PuGa6 (P4/nbm): calculated and measured properties

Formation energy
- calculated, r²SCAN: -0.287 eV/atom
- expt.: -238.1 kJ/mol, or -0.3525 eV/atom (formation enthalpy, solution calorimetry)